DFT results

- PdIn (Pm-3m): optB88-vdW formation energy from the elements -0.46 eV per atom; vs experimental value: formation enthalpy = -122.8 kJ/mol (powder, 320 K, liquid-tin solution calorimetry)
- zinc bromide (ZnBr2) (I41/acd, tetragonal): PBE (remark: it relaxed far from the starting structure) formation energy from the elements -0.92 eV per atom; vs experimental value: formation enthalpy = -78.6 kcal/mol, or -1.14 eV/atom (298 K)